* GaSBr, sheet: r2SCAN electron affinity 4.83 eV
* cotunnite-type MgH2: LDA calculated band gap 1.55 eV
* Al3In3As2Sb4 (space group Cm), +2.25% [001] uniaxial strain: SevenNet-0 (machine-learned potential) energy relative to the unstrained cell 2.090 meV/atom, uniaxial stress, positive in tension 0.955 GPa
* 2H-WSe2: LDA (remark: without LO-TO splitting) highest zone-center phonon 307 cm-1 [experiment: highest zone-centre phonon 310 cm⁻¹ (resonant Raman scattering)]
* SnTe2 (space group Fd-3m): PBEsol+SOC (remark: doubtful: it includes the strain energy of another functional's geometry) formation energy -0.10 eV/atom
* BiKO2 (space group R-3m): MACE-MPA-0 (machine-learned potential) (remark: without LO-TO splitting) highest zone-center phonon 360 cm-1
* L12 PtCo3: LDA magnetic moment 1.34 μB/atom
* Zn2MgO3 (space group P63mc), pressurized to 12 GPa: r2SCAN electron effective mass 0.27 m_e
* anti-Ruddlesden–Popper Ca4As2O (space group I4/mmm), -1% uniaxial strain along [001]: MACE-MPA-0 (machine-learned potential) (remark: without LO-TO splitting) highest zone-center phonon 395 cm-1
* Al3Ga2InP6 (space group Pm), under biaxial strain of +1.5% in the (010) plane: PBE calculated band gap 1.45 eV
* Fe4CaSb12 (space group Im-3): PBE magnetic moment 0.11 μB/atom
* TiO2 (space group P3121), -0.75% uniaxial strain along [0001]: PBE mean transverse strain 0.320 %
* Pb4CoNd (space group Cmcm): PBE lattice constant a 4.561 Å, lattice constant b 19.49 Å, lattice constant c 7.205 Å
* Ge2SSe, 2D slab: rev-vdW-DF2 electron affinity 3.44 eV
* Bi4In3Ag5 (space group Pmm2): PBEsol density of states within about 0.4 eV of the Fermi level 0.390 states/eV per atom
* Sc2CoSiN4 (space group P-6m2): PW91 (remark: doubtful: it includes the strain energy of another functional's geometry) formation energy -0.74 eV/atom
* Ga2In2SeTe3 (space group Fmm2): SevenNet-l3i5 (machine-learned potential) lowest optical phonon at the zone centre (negative if imaginary) -25.12 cm⁻¹
* AlGa2SbAs2 (space group Cm), under biaxial strain of -2% in the (001) plane: LDA volume 23.4 Å³/atom
* CdCl2-type CoCl2, +0.8% [11-20] uniaxial strain: rVV10 largest spin moment on one atom 2.505 μB, energy relative to the unstrained cell 0.226 meV/atom, uniaxial stress, positive in tension 0.427 GPa [experiment: unstrained CoCl2 (rhombohedral, R-3m): ordered moment 3.1 μB (for Co, neutron diffraction)]
* LuGaO3 (space group P63/mmc), on the lattice of LuAlO3: PBE calculated smallest direct gap 2.916 eV
* NiCoMoSi6 (space group P3m1): PBE calculated band gap 0.00 eV
* KMgP (space group P4/nmm), -3% biaxial strain in the (110) plane: PBEsol volume 23.4 Å³/atom
* SnSi3 (space group P-4m2), +1.5% biaxial strain in the (001) plane: PET-OMat-S (machine-learned potential) (remark: without LO-TO splitting) highest zone-center phonon 434 cm-1
* Nb4Co2Na2O13 (space group C2/m): PBE+U lattice constant a 15.85 Å, lattice constant b 3.852 Å, lattice constant c 9.703 Å, β of the conventional cell 98.50 °